Ga₃PAs₂ [P3̄m1] | r2SCAN+D3(BJ) (remark: doubtful: it includes the strain energy of another functional's geometry) | formation energy: -0.07 eV/atom
Au₄Ga₄Se₇Te [P3m1], lattice parameters set to In₄Ga₄Se₇Te values | TM | theoretical band gap: 0.00 eV
stannite Cu₂MnSnS₄ | DFT-PBEsol | density of states within about 0.2 eV of the Fermi level: 0.155 states/eV per atom | spin polarisation near the Fermi level: 26.65 % | largest spin moment on one atom: 3.988 μB [lab value: ordered moment = 4.28 μB (for Mn, at 2 K, by neutron diffraction, on a single crystal)]
TaNi₄Al₅ [P4/mmm], biaxial ε∥ = +1%, (001) plane | DFT-r2SCAN | density of states within about 0.2 eV of the Fermi level: 0.385 states/eV per atom | energy relative to the unstrained cell: 1.405 meV/atom | mean in-plane stress, positive in tension: 2.206 GPa